According to r²SCAN, of the electrons alone, at long wavelengths, rhombohedral LaGaO3 (space group R-3c) has a birefringence of 0.055 and a refractive index of 2.155.
At the r²SCAN level, the (210) surface of ZrCoGe (space group Pnma) shows a work function of 4.17 eV.
According to r²SCAN+rVV10, MgSnSb2 (space group I-42d) has a density of 4.68 g/cm³, an energy above competing phases of 22 meV/atom and a cohesive energy of 2.91 eV/atom.
According to PBE0, Ca3Al2O6 (space group R-3) has a volume of 13.7 Å³/atom. As measured, Ca3Al2O6 (Pm-3m) has a volume of 13.43 Å³/atom (diffraction).
According to HSE06, orthorhombic TlBr2 (space group Pnna) has an energy of formation of -0.74 eV/atom.
At the r²SCAN level, tetragonal YThN2 (space group P4/mmm) shows a shear modulus of 103 GPa and a Young's modulus of 258 GPa.
At the r²SCAN+U level, pseudobrookite magnesium dititanate (temperature: 300) shows a lattice thermal conductivity in its best direction at 300 K by the Boltzmann equation in r2SCAN+U of 11.61 W/(m K), a mean lattice thermal conductivity with one isotope of each element at 300 K by the Boltzmann equation in r2SCAN+U of 10.90 W/(m K), a share of the heat-carrying phonons' scattering that is by four-phonon collisions at 300 K by the Boltzmann equation in r2SCAN+U of 6.9 %, a free path beyond which half of the heat is carried at 300 K by the Boltzmann equation in r2SCAN+U of 66.9 nm, a lattice thermal conductivity along a at 300 K by the Boltzmann equation in r2SCAN+U of 11.61 W/(m K) and a lattice thermal conductivity along b at 300 K by the Boltzmann equation in r2SCAN+U of 10.20 W/(m K).
According to r²SCAN+rVV10, L12 CoPt3 has an energy of formation of -0.13 eV/atom.
At the r²SCAN level, AlB2-type MnB2 (space group P6/mmm) shows an energy of formation of -0.34 eV/atom. In experiments on it, the formation enthalpy is -94.2 kJ/mol (298 K).
According to r²SCAN+rVV10, monoclinic Ge(SeO4)2 (space group C2/c) has a shear modulus of 15 GPa and a Young's modulus of 37 GPa.
According to r²SCAN+rVV10, orthorhombic La3ZnO (space group Cmcm) has a density of 6.69 g/cm³, an energy above competing phases of 37 meV/atom, a cohesive energy of 4.80 eV/atom and a states at Fermi level of 0.66 per eV per atom.
At the r²SCAN level, Ba2IrAu (space group P-3m1) shows an energy of formation of -0.48 eV/atom.